DFT results

Calculations on YPt2Sn [Fm-3m] with PET-MAD-S 1.6 (machine-learned potential) yield a heat of formation of -0.9 eV atom⁻¹.
With rVV10, we obtain for SiGeO4 [I41/a] a heat of formation of -2.1 eV atom⁻¹.
Calculations on ZrHf2Se4Te2 [P3m1] (at 1 GPa) with r²SCAN+rVV10 yield a DOS within ~0.2 eV of EF of 0.157 states/eV per atom.
Calculations on Ti2MgCaO6 [R3] with PBEsol yield a transverse wave speed cT in a polycrystalline solid of 4.392 km s⁻¹ and a ΘD (elastic) of 656.1 K.
Calculations on chalcopyrite AgGaS2 [I-42d] (+2.4% uniaxial strain along [110]) with r²SCAN yield a lowest zone-center optical phonon frequency (negative if imaginary) of 33.12 cm⁻¹.
With r²SCAN, we obtain for GaInNa2S4 [I-4] (on the lattice of Na2InGaSe4) a lowest zone-center optical phonon frequency (negative if imaginary) of 74.94 cm⁻¹, a mean clamped-ion dielectric constant of 4.160, an isotropically averaged refractive index n(λ → ∞) of 2.040 and a birefringence (ne − no) of 0.029.
Calculations on ZrCu2Na2Te4 [C2/m] with SevenNet-0 (machine-learned potential) (remark: without LO-TO splitting) yield an ω_max(Γ) of 152 cm⁻¹.
With r²SCAN+D4, we obtain for HgZn4Te5 [R3m] (-1.5% uniaxial strain along [1-100]) an average volume per atom of 29 A^3/atom.
With PET-OMAD-S (machine-learned potential), we obtain for CdNaP [P63/mmc] a lowest zone-center optical phonon frequency (negative if imaginary) of -56.08 cm⁻¹.
Calculations on PbSc2RuO6 [R3] with r²SCAN+rVV10 yield an average volume per atom of 13 A^3/atom.
With SevenNet-0 (machine-learned potential), we obtain for HgMg3O4 [P-6m2] (remark: without LO-TO splitting) an ω_max(Γ) of 515 cm⁻¹.
With PBEsol, we obtain for Zn2CdMg2O5 [R-3m] (-0.75% uniaxial strain along [1-100]) an average volume per atom of 10 A^3/atom.
With PBEsol, we obtain for Ni2Co3Fe [P2/m] a longitudinal sound speed in the polycrystalline material of 6.317 km s⁻¹, a transverse wave speed cT in a polycrystalline solid of 3.351 km s⁻¹ and a ΘD (elastic) of 508.6 K.
Calculations on SnCs2Cl4Br2 [I4/mmm] with HSE06 yield an average volume per atom of 35 A^3/atom.
With MACE-MPA-0 (machine-learned potential), we obtain for MoNb2Zr3N6 [P3m1] a modulus of rigidity (Hill average) of 118.4 GPa, a VRH Young's modulus of 310.1 GPa, an elastic constant C11 of 469.2 GPa, an elastic constant C12 of 155.7 GPa, an elastic constant C13 of 183.1 GPa and an elastic constant C33 of 458.5 GPa.
With EAM (force field), we obtain for Cu3Ti2Mg [P4/mmm] (remark: doubtful: it relaxed to a cell whose proportions differ from the given one's by over 8%) a lowest zone-center optical phonon frequency (negative if imaginary) of 95.37 cm⁻¹.
Calculations on VSi2I6 [C2/m] with LDA yield a hole effective mass (harmonic mean over directions) of 1.309 m0 and a largest atomic spin magnetic moment of 3.085 Bohr magnetons.
Calculations on MoWTaNb [Cmm2] with r²SCAN+SOC yield a DOS within ~0.2 eV of EF of 0.690 states/eV per atom and a Fermi velocity averaged over the Fermi surface of 5.668 10⁵ m/s.
Calculations on Ni2Pt5Co [I4/mmm] with PET-OMat-S (machine-learned potential) yield a modulus of rigidity (Hill average) of 85.78 GPa, a VRH Young's modulus of 226.6 GPa, a Γ-point frequency of the computational cell's topmost phonon branch of 228.4 cm⁻¹, a mixing energy relative to Co3Ni and Pt3Ni in the Pm-3m structure of -10.65 meV/atom, a Poisson's ratio νH in the Hill approximation of 0.321 and a longitudinal sound speed in the polycrystalline material of 4.365 km s⁻¹.
Calculations on PtSrAs [I41md] with OFR2 yield a DOS within ~0.2 eV of EF of 0.395 states/eV per atom.
Calculations on NbN [I41md] with LDA yield a theoretical electronic band gap of 0.3 eV. Experiment gives NbN (Fm-3m) a band gap of 0 eV (a metal, no gap).
With PBEsol, we obtain for CoMn [Pmma] (-0.5% biaxial strain in the (001) plane) an average volume per atom of 10 A^3/atom.
With PBEsol, we obtain for ZrRuFeSn [F-43m] (+1.6% uniaxial strain along [110]) (remark: without LO-TO splitting) an ω_max(Γ) of 225 cm⁻¹.
With PBEsol, we obtain for silver lanthanum molybdate [I-4] an elastic constant C33 of 111.4 GPa, an elastic constant C44 of 18.14 GPa, a Poisson's ratio νH in the Hill approximation of 0.363, a longitudinal sound speed in the polycrystalline material of 4.434 km s⁻¹, a transverse wave speed cT in a polycrystalline solid of 2.058 km s⁻¹ and a ΘD (elastic) of 289.1 K.
Calculations on Pb4SrSe2S3 [Immm] with r²SCAN yield a mean clamped-ion dielectric constant of 11.30 and an isotropically averaged refractive index n(λ → ∞) of 3.362.
Calculations on Sc2Ba2P2O [I4/mmm] with PBEsol yield an elastic constant C33 of 18.63 GPa, an elastic constant C44 of 8.27 GPa and a Poisson's ratio νH in the Hill approximation of 0.221.
Calculations on titanium monofluoride [R-3m] with LDA yield a DOS within ~0.2 eV of EF of 0.338 states/eV per atom and a Fermi velocity averaged over the Fermi surface of 1.638 10⁵ m/s.
Calculations on Hg2AgBSe4 [Pmn21] with r²SCAN yield a heat of formation of -0.2 eV atom⁻¹.
Calculations on YCuOTe [P4/nmm] (at 5 GPa) with mBEEF yield a theoretical electronic band gap of 1.7 eV.
Calculations on Mn4ZnS2Te3 [R3m] (on the lattice of ZnCd4S2Te3) with r²SCAN yield a ⟨dNN⟩ of 2.596 Å and an average nearest-neighbor distance at the 4-coordinate Mn site of 2.706 Å.
Calculations on TaMo8 [I4/mmm] with HSE12 yield a lowest zone-center optical phonon frequency (negative if imaginary) of 133.6 cm⁻¹.
With PBEsol, we obtain for Na2K2SSe [P4mm] an average volume per atom of 27 A^3/atom.